DFT results

Within r2SCAN, RuCo2GeSi2 [P4mm] is found to have an a-axis lattice constant of 2.865 Å, a unit-cell edge length c of 8.561 Å, a mass density of 8.215 g/cc and a mean NN distance of 2.447 Å. Within r2SCAN, Ru3ZnSi2 [P4/mmm] is found to have an a-axis lattice constant of 2.916 Å, a unit-cell edge length c of 8.958 Å, a mass density of 9.263 g/cc, a mean NN distance of 2.494 Å and an average bond length from Si to its 8 closest atoms of 2.499 Å. CsHSe [R3m] was studied in PBEsol, where its a-axis lattice constant equals 5.604 Å, its unit-cell edge length c equals 10.67 Å, its mass density equals 3.653 g/cc and its mean NN distance equals 2.074 Å. Within r2SCAN, cubic AlCuPdRh [F-43m] (at 6 GPa) is found to have an a-axis lattice constant of 5.899 Å, a mass density of 9.700 g/cc, a mean NN distance of 2.555 Å, a minimum distance from Cu to its nearest neighbors of 2.555 Å, a maximum distance from Cu to its first-shell neighbors of 2.555 Å and a relative volume change of -2.824 %. rhombohedral LuLi2O6Cl [R-3] (at 8 GPa) was studied in r2SCAN, where its a-axis lattice constant equals 4.769 Å, its unit-cell edge length c equals 14.12 Å, its mass density equals 5.737 g/cc, its mean NN distance equals 1.750 Å and its average nearest-neighbor distance at the 6-coordinate Cl site equals 1.654 Å. Within r2SCAN, tetragonal PtV [P4/mmm] (-2% uniaxial strain along [001]) is found to have an a-axis lattice constant of 2.698 Å, a unit-cell edge length c of 3.808 Å, a mass density of 14.74 g/cc, a mean NN distance of 2.695 Å, a minimum distance from Pt to its nearest neighbors of 2.695 Å and a maximum distance from Pt to its first-shell neighbors of 2.698 Å. In experiments on unstrained PtV (P4/mmm), a = 2.694, c = 3.88 Å (diffraction). hafnon (hafnium silicate) (-3% uniaxial strain along [110]) was studied in r2SCAN, where its a-axis lattice constant equals 6.545 Å, its unit-cell edge length c equals 5.994 Å, its mass density equals 7.008 g/cc, its mean NN distance equals 1.701 Å, its minimum distance from O to its nearest neighbors equals 1.621 Å and its maximum distance from O to its first-shell neighbors equals 1.621 Å. As measured, unstrained HfSiO4 (hafnon (zircon type), I41/amd) has a density of 6.97 g/cm³. As measured, unstrained HfSiO4 (hafnon, I41/amd) has a = 6.57, c = 5.96 Å. orthorhombic ordered LaBr2I0.5Cl0.5 [Amm2] was studied in r2SCAN, where its a-axis lattice constant equals 9.354 Å, its cell parameter along the b axis equals 4.275 Å, its unit-cell edge length c equals 13.53 Å, its mass density equals 4.663 g/cc, its mean NN distance equals 3.038 Å and its minimum distance from Cl to its nearest neighbors equals 2.823 Å. Within r2SCAN, orthorhombic SnAu3Sb2 [Fmmm] is found to have an a-axis lattice constant of 5.690 Å, a cell parameter along the b axis of 5.692 Å, a unit-cell edge length c of 17.20 Å, a mass density of 11.36 g/cc, a mean NN distance of 2.800 Å and an average bond length from Sb to its 6 closest atoms of 2.846 Å. tetragonal InCd2CuS4 [I-42m] was studied in HSE06, where its a-axis lattice constant equals 5.710 Å, its unit-cell edge length c equals 11.52 Å, its mass density equals 4.700 g/cc and its mean NN distance equals 2.422 Å. rhombohedral Zn2CdS2Se [R3m] was studied in r2SCAN, where its a-axis lattice constant equals 3.954 Å, its unit-cell edge length c equals 29.76 Å, its mass density equals 4.776 g/cc and its mean NN distance equals 2.402 Å. tetragonal cadmium diarsenide (CdAs2) [I4_122] (-1% biaxial strain in the (001) plane) was studied in PBEsol, where its a-axis lattice constant equals 7.880 Å, its unit-cell edge length c equals 4.711 Å, its mass density equals 5.955 g/cc, its mean NN distance equals 2.530 Å, its minimum distance from As to its nearest neighbors equals 2.453 Å and its maximum distance from As to its first-shell neighbors equals 2.684 Å. Experimentally, unstrained CdAs2 (I4122) has a = 7.954, c = 4.678 Å. Experimentally, unstrained CdAs2 (tetragonal, I4122) has a density of 5.8 g/cm³. Within HSE06, orthorhombic ordered In0.25Al0.75P0.75Sb0.25 [Pmm2] is found to have an a-axis lattice constant of 4.064 Å, a cell parameter along the b axis of 4.065 Å, a unit-cell edge length c of 11.50 Å, a mass density of 3.588 g/cc, a mean NN distance of 2.449 Å and a minimum distance from Sb to its nearest neighbors of 2.607 Å. In2Al5As4Bi3 [R3m] (-1.6% uniaxial strain along [1-100]) was studied in r2SCAN, where its a-axis lattice constant equals 4.252 Å, its unit-cell edge length c equals 74.40 Å, its mass density equals 5.464 g/cc, its mean NN distance equals 2.560 Å, its minimum distance from Al to its nearest neighbors equals 2.461 Å and its maximum distance from Al to its first-shell neighbors equals 2.731 Å. NaAg3ZrSe4 [P-43m] (-2% biaxial strain in the (111) plane) was studied in r2SCAN, where its a-axis lattice constant equals 6.286 Å, its mass density equals 5.047 g/cc, its mean NN distance equals 2.630 Å, its minimum distance from Se to its nearest neighbors equals 2.556 Å, its maximum distance from Se to its first-shell neighbors equals 2.894 Å and its out-of-plane strain normal to (111) equals 2.564 %. monoclinic CdNa2SSe [Cm] was studied in r2SCAN, where its a-axis lattice constant equals 7.701 Å, its cell parameter along the b axis equals 4.447 Å, its unit-cell edge length c equals 6.917 Å, its mass density equals 3.778 g/cc, its mean NN distance equals 2.689 Å and its average bond length from Se to its 7 closest atoms equals 2.969 Å. Fe2P-type Pt2Ge was studied in r2SCAN, where its a-axis lattice constant equals 6.721 Å, its unit-cell edge length c equals 3.560 Å, its mass density equals 16.55 g/cc, its mean NN distance equals 2.482 Å and its average bond length from Pt to its 10 closest atoms equals 2.775 Å. Experimentally, Pt2Ge (P-62m) has a = 6.683, c = 3.527 Å (Fe2P type). trigonal CdPb2S2Se [P-3m1] was studied in HSE06, where its a-axis lattice constant equals 4.144 Å, its unit-cell edge length c equals 10.17 Å, its mass density equals 7.358 g/cc and its mean NN distance equals 2.895 Å. tetragonal AlMo2W [P4_2/mmc] was studied in r2SCAN, where its a-axis lattice constant equals 4.933 Å, its unit-cell edge length c equals 4.997 Å, its mass density equals 11.00 g/cc and its mean NN distance equals 2.546 Å. rhombohedral ordered In0.4Ga0.6P0.6As0.4 [R3m] (+1.5% biaxial strain in the (11-20) plane) was studied in r2SCAN, where its a-axis lattice constant equals 4.076 Å, its unit-cell edge length c equals 50.50 Å, its mass density equals 4.728 g/cc, its mean NN distance equals 2.448 Å, its minimum distance from As to its nearest neighbors equals 2.463 Å and its maximum distance from As to its first-shell neighbors equals 2.669 Å. Within r2SCAN, triclinic Sr3Ra3S2O4 [P-1] is found to have an a-axis lattice constant of 6.931 Å, a cell parameter along the b axis of 7.049 Å, a unit-cell edge length c of 7.156 Å, a mass density of 6.048 g/cc and a mean NN distance of 2.637 Å. rhombohedral ordered Ga0.4Al0.6P0.6Sb0.4 [R3m] was studied in r2SCAN, where its a-axis lattice constant equals 4.058 Å, its unit-cell edge length c equals 49.91 Å, its mass density equals 3.898 g/cc and its mean NN distance equals 2.437 Å. Within r2SCAN+D3(BJ), O [Cmcm] (at 3 GPa) (remark: doubtful) is found to have an a-axis lattice constant of 7.101 Å, a mean NN distance of 1.202 Å, a minimum distance from O to its nearest neighbors of 1.202 Å, a maximum distance from O to its first-shell neighbors of 1.202 Å and a relative volume change of -11.88 %. tetragonal AlAg2Pd2 [I4/mmm] was studied in r2SCAN, where its a-axis lattice constant equals 2.910 Å, its unit-cell edge length c equals 18.32 Å, its mass density equals 9.755 g/cc, its mean NN distance equals 2.696 Å, its minimum distance from Pd to its nearest neighbors equals 2.571 Å and its maximum distance from Pd to its first-shell neighbors equals 3.084 Å. orthorhombic Zr3MgN [Pmmm] (-3.6% biaxial strain in the (100) plane) was studied in r2SCAN, where its a-axis lattice constant equals 3.392 Å, its cell parameter along the b axis equals 4.267 Å, its unit-cell edge length c equals 6.257 Å, its mass density equals 5.721 g/cc, its mean NN distance equals 2.383 Å and its minimum distance from Zr to its nearest neighbors equals 2.133 Å. Within r2SCAN, trigonal Bi2CoO6 [P-31m] is found to have an a-axis lattice constant of 5.454 Å, a unit-cell edge length c of 4.386 Å and a mass density of 8.418 g/cc. Within r2SCAN, tetragonal ZnAlCu2Mg8 [P422] (+1% uniaxial strain along [001]) is found to have an a-axis lattice constant of 6.626 Å, a unit-cell edge length c of 5.195 Å, a mass density of 3.014 g/cc, a mean NN distance of 2.709 Å, a minimum distance from Mg to its nearest neighbors of 2.764 Å and a maximum distance from Mg to its first-shell neighbors of 3.557 Å. Within r2SCAN, monoclinic NbZrSi2O7 [C2] (remark: doubtful: the cells may be in different spin or electronic states, so their differences needn't come from the stated change) is found to have an a-axis lattice constant of 6.661 Å, a cell parameter along the b axis of 7.968 Å, a unit-cell edge length c of 5.010 Å, an angle between the a and c axes of the conventional cell of 98.85 ° and an average nearest-neighbor distance at the 6-coordinate Nb site of 2.161 Å. Within r2SCAN, monoclinic niobium diarsenide (NbAs2) [C2/m] (+1.5% biaxial strain in the (100) plane) is found to have an a-axis lattice constant of 9.366 Å, a cell parameter along the b axis of 3.470 Å, a unit-cell edge length c of 7.957 Å, a mass density of 7.217 g/cc, a mean NN distance of 2.617 Å and a minimum distance from As to its nearest neighbors of 2.448 Å. Experiment gives NbAs2 (C2/m) a = 9.356, b = 3.383, c = 7.797 Å (powder X-ray diffraction, on the paper's own axes). Experiment gives unstrained NbAs2 (monoclinic, C2/m) a density of 7.41 g/cm³. Within r2SCAN+D3(BJ), monoclinic silicon diselenide (SiSe2) [C2/c] is found to have an a-axis lattice constant of 8.330 Å, a cell parameter along the b axis of 9.691 Å, a unit-cell edge length c of 5.840 Å, a mass density of 3.674 g/cc, a mean NN distance of 2.280 Å and an average bond length from Se to its 2 closest atoms of 2.280 Å. Experimentally, SiSe2 (phase not stated) has a density of 3.665 g/cm³. Within r2SCAN, orthorhombic ordered Sn0.25Si0.25Ge0.5 [Pmm2] (at 3 GPa) is found to have an a-axis lattice constant of 4.058 Å, a cell parameter along the b axis of 4.077 Å, a unit-cell edge length c of 5.784 Å, a mass density of 5.068 g/cc, a mean NN distance of 2.457 Å and a minimum distance from Si to its nearest neighbors of 2.416 Å. tetragonal TlLi2I3 [P-4m2] (at 1 GPa) was studied in r2SCAN, where its a-axis lattice constant equals 4.290 Å, its unit-cell edge length c equals 10.74 Å, its mass density equals 5.034 g/cc, its mean NN distance equals 2.871 Å, its minimum distance from I to its nearest neighbors equals 2.702 Å and its maximum distance from I to its first-shell neighbors equals 2.735 Å.